formula  symmetry  case  measured  theory  calculated smallest direct gap [eV]
wurtzite ZnO  #186  -  band gap = 3.37 eV (powder, 10 K, photoluminescence)  HSE06+D3(BJ)  2.511
rock-salt BaO  Fm-3m  at 3 GPa  BaO (NaCl type, Fm-3m) at ambient pressure: smallest direct gap = 3.98 eV (single crystal, 2 K, direct gap at X point)  PBEsol  1.689
rock-salt NaBr  #225  -  band gap = 7.5 eV (NaCl structure, approximate value)  LDA  3.846
PbF2  #225  at 15 GPa  PbF2 (cubic, Fm-3m) at ambient pressure: band gap = 5.0 eV  PBE0@PBE  6.388